compound  space group  case  method  remark  result  expt.
Zr6ON  R32  -  DFT (r2SCAN)  -  ΔHf -1.28 eV atom⁻¹  -
Zr3Hf2N4  C2/m  -  DFT (r2SCAN)  -  ΔHf -1.74 eV atom⁻¹  -
MgNi12Al3  P4/mmm  -  DFT (r2SCAN)  -  K0 187 GPa  -
(110) Ni3Zr2Si4 surface  Cmce  NSP calculation  DFT (r2SCAN)  -  surface energy 2.02 J m-2  -
h-BN  P63/mmc  -  r2SCAN+rVV10  -  crystal density 2.33 g/cm^3; decomposition energy (negative if stable) -1229 meV per atom; atomisation energy per atom 6.96 eV atom⁻¹  density 2.2 g/cm³ (hexagonal), cohesive energy 6.6 eV per atom (hexagonal)
Lu3Pt4  R-3  -  r2SCAN+rVV10  -  K0 141 GPa  -
tricalcium uranate (Ca3UO6)  R-3  -  DFT (r2SCAN)  -  calculated band gap 2.51 eV  -
rock-salt CoO  Fm-3m  -  DFT (r2SCAN)  -  shear modulus 69 GPa; elastic modulus (E) 185 GPa  shear modulus 72 GPa (polycrystal, 298 K), Young's modulus 170 GPa (before the drop near the Néel temperature)
Ru8CoNb16B16  P1  NSP calculation  DFT (r2SCAN)  -  crystal density 8.58 g/cm^3; atomisation energy per atom 6.83 eV atom⁻¹; D(EF) 0.515 per eV per atom  -
Ga3AlN4  Pm  -  DFT (r2SCAN)  -  K0 201 GPa  -
monoclinic MoY2O6  -  -  hybrid DFT (HSE06)  -  calculated minimum vertical gap between the valence and conduction bands 3.67 eV; calculated energy gap including spin-orbit interaction 3.64 eV; crystal density 5.36 g/cm^3; decomposition energy (negative if stable) -8 meV per atom  -
Zr3CuBa2F20  P1  -  DFT (r2SCAN)  -  atomic volume 14.9 Å3/atom  -
TlAuK  Pnma  -  DFT (r2SCAN)  -  K0 27 GPa  -
gallium(III) telluride (Ga2Te3)  Cc  neutral Ga-site vacancy  r2SCAN+rVV10  -  total magnetic moment change ΔM upon vacancy formation 0.31 μB  -
Y8Ge3Te4Se  R-3m  -  r2SCAN+rVV10  -  crystal density 5.82 g/cm^3; decomposition energy (negative if stable) -8 meV per atom; atomisation energy per atom 5.30 eV atom⁻¹; D(EF) 0.26 per eV per atom  -
Ni2SiO4  Fd-3m  -  r2SCAN+U, quasi-harmonic to first order  -  average linear thermal expansion coefficient at room temperature (r2SCAN+U) 5.8 ppm/K; mean linear thermal expansion coefficient from 300 to 1000 K calculated with r2SCAN+U 7.4 ppm/K; average Grüneisen parameter at room temperature (r2SCAN+U) 1.24; (∂p/∂T)_V (300 K, r2SCAN+U) 3.80 MPa/K  linear thermal expansion coefficient 9.7 10⁻⁶/K (single crystal, 296 to 973 K, single-crystal X-ray diffraction)
CdHg2MgTe4  I-42m  -  r2SCAN+rVV10  -  atomic volume 34.4 Å3/atom  -
(001) cryolite-type CuNa3F6 surface  P2_1/c  -  r2SCAN+U+rVV10  may be polar  surface energy 0.73 J m-2  -
GaZnAgTe3  I-42d  -  the study of doping limits (r2SCAN, against HSE06's band edges)  -  p-type Fermi-level pinning energy above the valence-band maximum 0.11 eV; E_CBM − E_pin for n-type doping 0.52 eV  -
Hf5ScN6  C2/m  interstitial F atom  DFT (r2SCAN)  -  binding energy of a single interstitial F atom 0.35 eV; relaxation volume of one F interstitial 11.4 Å^3; difference in total cell magnetic moment (with minus without one interstitial F atom) 0.00 μB  -
Hg2GeSe4  I-4  -  r2SCAN+rVV10  -  ΔHf -0.29 eV atom⁻¹  -
ZnNi3Ca3  Cmcm  -  r2SCAN+rVV10  -  K0 62 GPa  -
Mo2Ti3Si3  Amm2  -  DFT (r2SCAN)  -  mean energy for a set of vacant lattice sites 2.32 eV  -
Cu2MgSiTe4  I-42m  -  r2SCAN+rVV10  -  elongation of the Wulff polyhedron 1; flatness of the equilibrium crystal habit 1.18; weighted surface energy of the Wulff shape 0.53 J m-2; formation energy of a 5-nanometer particle -0.202 eV atom⁻¹; degree of sphericity of the equilibrium crystal habit 0.95  -